{"compound": "orthorhombic tridymite (silicon dioxide)", "space_group": "C222₁", "system": "+3% isotropic strain within the (100) plane", "method": "BKS (force field)", "volume [Å³ per atom]": 15.9, "expt.": "unstrained SiO2 (C2221): volume = 15.08 Å³/atom (diffraction)"}
{"compound": "Na₂CdSn", "space_group": "P6₃/mmc", "method": "GGA-PBE", "formation energy [eV per atom]": -0.22}
{"compound": "KCu4S3", "space_group": "P4/mmm", "method": "GGA-PBEsol", "volume [Å³ per atom]": 16.7}
{"compound": "KAg₃Se₂", "space_group": "C2/m", "system": "+1.6% isotropic strain within the (010) plane", "method": "GGA-PBEsol", "lattice constant a [Å]": 16.54, "lattice constant b [Å]": 4.250, "lattice constant c [Å]": 8.857, "density [g/cm³]": 6.116, "mean distance to the nearest neighbour [Å]": 2.739, "shortest distance from Se to its first shell of neighbours [Å]": 2.589, "expt.": "KAg3Se2 (C2/m): a = 16.61, b = 4.384, c = 8.759 Å (crystal structure determination, on the paper's own axes)"}
{"compound": "NaMo3Se3", "space_group": "P63/m", "system": "-1.5% biaxial strain in the (11-20) plane", "method": "GFN1-xTB (tight binding)", "volume [Å³ per atom]": 18.6}
{"compound": "magnesium germanium nitride (MgGeN₂)", "space_group": "P3m1", "method": "HSE06@PBE", "calculated band gap [eV]": 1.47, "expt.": "MgGeN2 (Pna21): band gap = 4.28 eV (film, optical transmittance)"}
{"compound": "In₂BSb₃", "space_group": "I4̄m2", "method": "GGA-PBEsol", "volume [Å³ per atom]": 28.4}
{"compound": "NbNiGe₂Si₂", "space_group": "C2", "method": "GGA-PBEsol", "density [g/cm³]": 6.704, "mean distance to the nearest neighbour [Å]": 2.578, "lattice constant a [Å]": 4.639, "lattice constant b [Å]": 8.400, "lattice constant c [Å]": 4.944, "β of the conventional cell [°]": 114.8}
{"compound": "La₃ScIn₄", "space_group": "I4mm", "method": "GGA-PBE", "volume [Å³ per atom]": 29.2}
{"compound": "TiMo₃N₂", "space_group": "Imm2", "method": "PET-OMat-S (machine-learned potential)", "volume [Å³ per atom]": 12.1}
{"compound": "Ga3AlP2As2", "space_group": "Cm", "method": "SCAN", "remark": "doubtful: it includes the strain energy of another functional's geometry", "formation energy [eV per atom]": -0.47}
{"compound": "GaAlCO", "space_group": "P3m1", "system": "uniaxial [0001] strain of +1.2%", "method": "PBE+D3(BJ)", "volume [Å³ per atom]": 12.1}
{"compound": "CoFe", "space_group": "Pm3̄m", "method": "WC", "density of states within about 0.2 eV of the Fermi level [states/eV per atom]": 0.749, "mean Fermi velocity [10⁵ m/s]": 3.385, "spin polarisation near the Fermi level [%]": -63.43, "largest spin moment on one atom [μB]": 2.717, "expt.": "ordered moment = 2.9 μB (for Fe, ordered alloy, neutron diffraction and magnetometer)"}
{"compound": "NbSn₃Se₈", "space_group": "P6̄m2", "system": "uniaxial [112̄0] strain of -2.4%", "method": "PBE+D3(BJ)", "volume [Å³ per atom]": 23.1}
{"compound": "Y₂PTe₂S", "space_group": "P3̄m1", "method": "GGA-PBE", "volume [Å³ per atom]": 24.6}
{"compound": "wurtzite indium(III) antimonide", "space_group": "P6₃mc", "system": "-1.5% isotropic strain within the (0001) plane", "method": "PET-OMAD-S+D3(BJ) (machine-learned potential)", "energy relative to the unstrained cell [meV/atom]": 4.018, "mean in-plane stress, positive in tension [GPa]": -1.360}
{"compound": "La₂CoZrO₆", "space_group": "Fm3̄m", "method": "HSE06", "remark": "not the ground state", "calculated band gap [eV]": 0.00}
{"compound": "Cd₄SSe₂Te", "space_group": "Pm", "system": "+1% isotropic strain within the (001) plane", "method": "r²SCAN", "hole mass (harmonic mean over directions) [m_e]": 0.270, "energy relative to the unstrained cell [meV/atom]": 1.064, "mean in-plane stress, positive in tension [GPa]": 0.692}
{"compound": "NiAs₂O₆", "space_group": "P3̄1m", "method": "GGA-PBE", "remark": "doubtful: it includes the strain energy of another functional's geometry", "formation energy [eV per atom]": -0.99}
{"compound": "chalcopyrite AgGaS2", "space_group": "I-42d", "system": "started as Cc", "method": "WC", "volume [Å³ per atom]": 21.2, "expt.": "volume = 21.15 Å³/atom (diffraction)"}
{"compound": "Co₂Ag₂As", "space_group": "Cccm", "method": "GGA-PBE", "volume [Å³ per atom]": 15.0}
{"compound": "Sr₂SnZrO₆", "space_group": "Fm3̄m", "method": "GGA-PBE", "volume [Å³ per atom]": 14.2}
{"compound": "MoS2", "system": "sheet", "method": "LDA", "calculated band gap [eV]": 1.87}
{"compound": "Al₂PSb", "space_group": "R3m", "system": "P = 6 GPa", "method": "r²SCAN", "change in volume [%]": -7.248}